Computed values

SnGeO₄ (P2₁/c, No. 14); HSE06 hybrid DFT; calculated energy gap 2.90 eV
(110)-oriented B1 scandium monosulfide surface, thickness t = 9.1 Å; DFT-LDA; calculated energy gap 0.00 eV; vs observed: bulk ScS (Fm-3m): band gap = 0 eV (metallic, no gap)
PtP₂SnSe₆ (C2, No. 5), two-dimensional crystal, 1L nanosheet; DFT (PBE); calculated energy gap 0.99 eV
(112̄0)-oriented thallium antimony telluride surface (R3̄m, No. 166), thickness t = 9.0 Å; DFT (PBE); calculated energy gap 0.90 eV
GaAl₅P₂As₄ (Cm, No. 8); RPBE; calculated energy gap 1.53 eV
alpha-cristobalite GeO2 (P41212), (001) surface, 5.5 Å film; DFT (PBE); calculated energy gap 2.14 eV; vs observed: bulk GeO2 (rutile, P42/mnm): band gap = 4.6 eV
indium aluminum phosphide (InAlP₂) (Cm, No. 8); PBE0; calculated energy gap 2.99 eV; vs observed: In0.5Al0.5P (zincblende random alloy, F-43m): smallest direct gap = 2.6 eV (film, low-temperature optical absorption)
LiGeTaO₅ (C2/c, No. 15); HSE06@PBE; calculated energy gap 5.78 eV
SnZnSe2 (R3m), sheet, 3 layers; PBE+D3(BJ) (remark: doubtful: the gap is so narrow that the bands may be crossed or inverted); calculated energy gap 0.04 eV
(112̄0)-oriented bismuth antimonide surface (R3m, No. 160), thickness t = 9.0 Å; HSE06@PBE; calculated energy gap 0.28 eV
CoNiSi2 (P21), (001) surface, 13.4 Å film; revPBE; calculated energy gap 0.00 eV
(100)-oriented In₃P₂Sb surface (Imm2, No. 44), thickness t = 8.6 Å; HSE06 hybrid DFT; calculated energy gap 1.82 eV